Calculated properties

Formula; Symmetry; experiment; Theory; Result
CuZn2GaTe4; P2221; -; DFT-r2SCAN; formation energy from the elements -0.45 eV atom⁻¹
Ge2As2S5; P-3m1; -; r2SCAN+rVV10; net spin moment 0.00 μ_B/atom
garnet-type Ca3Ga2Ge3O12; -; -; DFT-PBEsol; net spin moment 0.00 μ_B/atom
ordered RuGa0.5Al0.5; Fm-3m; -; DFT-r2SCAN; "shear modulus 112 GPa; Young's modulus 288 GPa"
calcium metatantalate; P-31m; CaTa2O6 (Pnma): volume 12.41 Å³/atom (diffraction); DFT-r2SCAN; volume per atom 13.3 A^3/atom
V3OsBe8(10-11) surface; P3m1; -; DFT-r2SCAN; surface energy γ 3.20 J m⁻²
AlHfTaO6; Pbcn; -; DFT-r2SCAN; net spin moment 0.00 μ_B/atom
Mn3SnSb(110) surface; C2/m; -; DFT-r2SCAN; work function Φ 4.34 eV
Na2In2SiSe6; Cc; -; DFT-HSE06; calculated band-gap energy 2.68 eV
La3IrIn4; I4/mcm; -; DFT-r2SCAN; net spin moment 0.00 μ_B/atom
CdS; R-3; CdS (P63mc): band gap 2.5 eV (298 K); DFT-HSE06; calculated E_g (direct) 2.30 eV
Ba2MgO3; Immm; -; DFT-r2SCAN; formation energy from the elements -2.65 eV atom⁻¹